{"formula": "In3PAs2", "sg": "#156", "xc": "DFT-r2SCAN", "calculated band-gap energy [eV]": 0.3, "experiment": "In3PAs2 (alloy, F-43m): band gap 0.7 eV (0 K, transmission edge and photoluminescence)"}